formula; symmetry; case; method; remark; result; measured
Sn2HfGeN4; Cm, no. 8; -; CAM-B3LYP; -; atomic volume 15.6 Å³ per atom; -
Sr4CaS5; I4/mmm; -; AM05; -; atomic volume 26.1 Å³ per atom; -
Al2In2PAsSb2; Cm, no. 8; uniaxial [100] strain of -1.5%, laterally clamped; MACE-MPA-0 (machine-learned potential); -; "energy relative to the unstrained structure 1.927 meV atom⁻¹; σ (uniaxial, tension positive) -1.464 GPa"; -
Mg2CdZnO4; I-42m, no. 121; -; PBEsol+D3(BJ)+U; -; CBM effective mass 0.25 m₀; -
CaScCu2Si2; P-3m1, no. 164; at the lattice parameters of CaScCu2Ge2; r2SCAN meta-GGA; -; density of states within about 0.2 eV of the Fermi energy 0.376 states/eV per atom; -
LiInSSe; I212121, no. 24; under uniaxial strain of +3% in the [100] direction; r2SCAN meta-GGA; -; "maximum first-shell Se–neighbour separation r_max 2.585 angstrom; average transverse strain -1.030 %"; -
SrAuSn; P4/nmm, no. 129; -; BEEF-vdW; -; atomic volume 29.9 Å³ per atom; SrAuSn (Pnma): volume = 25.91 Å³/atom (diffraction)
AsS2; C2/m, no. 12; -; PET-OMat-S+D3(BJ) (machine-learned potential); -; atomic volume 20.3 Å³ per atom; -
Ta3MoCo2; Fmm2, no. 42; -; PBEsol+DMFT; -; "long-time d-shell moment in the paramagnet (maximum over sites) 0.135 μB; max. d-shell μ_inst 1.780 μB"; -
Ti6N; P-31m, no. 162; -; PET-MAD-S 1.6 (machine-learned potential); -; "second-order elastic constant C44 61.41 GPa; Voigt-Reuss-Hill Poisson ratio ν_VRH 0.288; aggregate compressional wave velocity V_P 6.667 km s⁻¹; shear sound speed (polycrystalline) 3.635 km s⁻¹; θ_D^el 484.1 K"; -
Mg2Sn2Se3Te; Cm, no. 8; biaxial ε_∥ = -3%, (100) plane; N12; doubtful; "direction-averaged optical dielectric constant 17.64; directionally averaged long-wavelength refractive index 4.200"; -
GaTaO4; Cmmm; -; DD-RSH-CAM; -; calculated bandgap 4.59 eV; GaTaO4 (P2/c): band gap = 4.61 eV (powder, diffuse reflectance)
LaAuGa6; P4/mmm; at 20 GPa; r2SCAN meta-GGA; -; "cell parameter a 4.257 angstrom; unit-cell edge length c 7.381 angstrom; density ρ 9.362 g cm⁻³; average distance from each atom to its closest neighbor 2.509 angstrom; distance from lanthanum to the closest atom in its first coordination shell 3.177 angstrom; maximum first-shell La–neighbour separation r_max 3.221 angstrom"; -
Co4Al5Si3; P-43m; -; PET-OMAD-S (machine-learned potential); -; "shear sound speed (polycrystalline) 3.631 km s⁻¹; θ_D^el 504.8 K"; -
Mg2HfZrAu4; P4/mmm; -; GGA-PBEsol; -; incompressibility 133 GPa; -
PdAuZn; Cm, no. 8; -; HSE06 hybrid DFT; -; incompressibility 144 GPa; -
CoNiAs; P-62m; -; HSE12s; doubtful: the run may have ended in a false, metastable or unconverged electronic or spin state; atomic volume 11.8 Å³ per atom; -
BeCdSn2As4; I-4; -; TASK; -; CBM effective mass 0.08 m₀; -
BaHgIn3; I-4m2, no. 119; -; HSE06 hybrid DFT; -; softest optical mode frequency at q = 0 (negative if unstable) 27.88 1/cm; -
GaAl4As5; I-4, no. 82; -; r2SCAN meta-GGA; -; E_f -0.60 eV atom⁻¹; -
CoSn4; Ccce, no. 68; at the lattice parameters of AuSn4; r2SCAN meta-GGA; "doubtful; without LO-TO splitting"; highest phonon wavenumber at q = 0 (without LO–TO splitting) 167 1/cm; -
LaYCN2O2; P3m1; at 5 GPa; HSE06 hybrid DFT; -; atomic volume 14.6 Å³ per atom; -
HfZrNiSi3; Amm2; on the lattice of HfTiNiSi3; vdW-DF3-opt2; -; calculated bandgap 0.00 eV; -
AsSeBr; R3m, no. 160; -; HSE06+D3(BJ); -; CBM effective mass 0.36 m₀; -